{"formula": "antifluorite Li2S", "sg": "Fm-3m", "case": "on the r2SCAN structure", "xc": "AFQMC", "cohesive energy (Ec) [eV atom⁻¹]": 3.65, "experiment": "cohesive energy = 3.59 eV per atom (heats of formation)"}
{"formula": "Li2B4O7", "sg": "I41cd", "xc": "HSEsol", "calculated smallest direct band-gap energy Eg,dir [eV]": 7.68, "experiment": "optical gap = 7.3 eV (absorption edge)"}
{"formula": "Lu1 Pr1 Se3", "sg": "Cmcm", "xc": "r2SCANh", "a-axis lattice constant [angstrom]": 4.037, "length of lattice vector b [angstrom]": 13.115, "length of lattice vector c [angstrom]": 9.955, "experiment": "a = 4.005, b = 12.996, c = 9.865 Å (single crystal, 193 K, single-crystal X-ray diffraction, on the paper's own axes)"}
{"formula": "matlockite-type SrClF", "xc": "PBE0", "stiffness matrix element C33 [GPa]": 69.1, "stiffness matrix element C44 [GPa]": 26.7, "stiffness matrix element C66 [GPa]": 28.4, "experiment": "C33 = 76.8 GPa (ultrasonic and Brillouin scattering), C44 = 28.7 GPa (ultrasonic and Brillouin scattering), C66 = 31.5 GPa (ultrasonic and Brillouin scattering)"}
{"formula": "corundum-type Mg4Ta2O9", "xc": "BEEF-vdW", "calculated band gap [eV]": 4.31}
{"formula": "Ce1 Pt1", "sg": "Cmcm", "xc": "r2SCAN+D3", "enthalpy of formation [eV atom⁻¹]": -1.15, "experiment": "formation enthalpy = -207.6 kJ/mol (298 K, high temperature calorimetry)"}
{"formula": "Ga3 Ge2 O10 Pr3 S3", "sg": "P-62c", "case": "single point on the r2SCAN geometry", "xc": "DD-r2SCANH", "remark": "4f levels left out", "calculated band gap [eV]": 5.54}
{"formula": "PrNi5", "sg": "P6/mmm", "xc": "PBEsol", "remark": "4f moments left out", "spin moment of nickel [μ_B]": 0.34}
{"formula": "spinel ZnFe2O4", "sg": "Fd-3m", "xc": "revPBE+D3", "highest Γ-point phonon frequency including LO-TO splitting [1/cm]": 608}
{"formula": "Ir3Ge7-type Mo3Sb7", "xc": "rev-vdW-DF2", "vL [km/s]": 4.66, "transverse sound velocity vt [km/s]": 2.54, "Debye characteristic temperature [K]": 299, "experiment": "Debye temperature = 283 K (polycrystal, calorimetric, relaxation calorimetry)"}
{"formula": "Al2 Ni1 Y1", "sg": "Cmcm", "xc": "r2SCANh", "cell volume per atom [A^3/atom]": 17.7}
{"formula": "Ga1 Pd2 Zr1", "sg": "Fm-3m", "xc": "HSE06", "a-axis lattice constant [angstrom]": 6.409, "experiment": "a = 6.375 Å (polycrystal, powder XRD)"}
{"formula": "Al1 Ca1 N3 Si1", "sg": "Cc", "xc": "vdW-DF3-opt2", "cell volume per atom [A^3/atom]": 11.8}
{"formula": "CsSbSe2", "sg": "P21/c", "case": "on the r2SCAN+rVV10 structure", "xc": "CAM-B3LYP", "calculated band gap [eV]": 4.42}
{"formula": "stannite Cu2CdSnSe4", "sg": "I-42m", "xc": "revPBE+D3", "cell volume per atom [A^3/atom]": 23.9, "experiment": "volume = 24.26 Å³/atom (diffraction)"}
{"formula": "spinel CdCr2Se4", "xc": "r2SCAN+D4", "shear modulus of a randomly oriented polycrystal [GPa]": 27.7, "Young's modulus (isotropic average) [GPa]": 74.1, "Poisson's ratio of a randomly oriented polycrystal": 0.337, "stiffness matrix element C11 [GPa]": 99.2, "stiffness matrix element C12 [GPa]": 64.1, "stiffness matrix element C13 [GPa]": 64.1}
{"formula": "fluorite-type PbF2", "xc": "PBE+D3", "cell volume per atom [A^3/atom]": 17.7, "experiment": "volume = 18.02 Å³/atom (diffraction)"}
{"formula": "Cs2 Se8 Sn3 Zn1", "sg": "P2_12_12_1", "xc": "HSE06, corrected for spin-orbit coupling", "remark": "it relaxed far from the starting structure", "enthalpy of formation [eV atom⁻¹]": -0.78}
{"formula": "C15 HfV2", "sg": "Fd-3m", "xc": "vdW-DF3-opt2", "vL [km/s]": 4.02, "transverse sound velocity vt [km/s]": 0.609, "Debye characteristic temperature [K]": 82.1, "experiment": "Debye temperature = 190 K (calorimetric, low-temperature specific heat)"}
{"formula": "NaBa2Cu3S5", "sg": "C2/m", "xc": "r2SCAN+rVV10", "cell volume per atom [A^3/atom]": 21.0, "experiment": "volume = 21.35 Å³/atom (293 K, diffraction)"}
{"formula": "tetragonal BiOBr", "xc": "r2SCAN+D4", "calculated band gap [eV]": 2.58, "experiment": "band gap = 2.87 eV"}
{"formula": "nantokite (CuCl)", "xc": "r2SCANh", "a-axis lattice constant [angstrom]": 5.375, "experiment": "a = 5.406 Å (γ, cubic, 298 K)"}
{"formula": "C54-TiSi2", "xc": "BEEF-vdW", "a-axis lattice constant [angstrom]": 4.791, "length of lattice vector b [angstrom]": 8.223, "length of lattice vector c [angstrom]": 8.551, "experiment": "a = 4.8, b = 8.268, c = 8.552 Å (diffraction, on the paper's own axes)"}
{"formula": "Ca1 Cu1 O7 P2", "sg": "P2_1/c", "xc": "revPBE", "spin moment of copper [μ_B]": 0.65}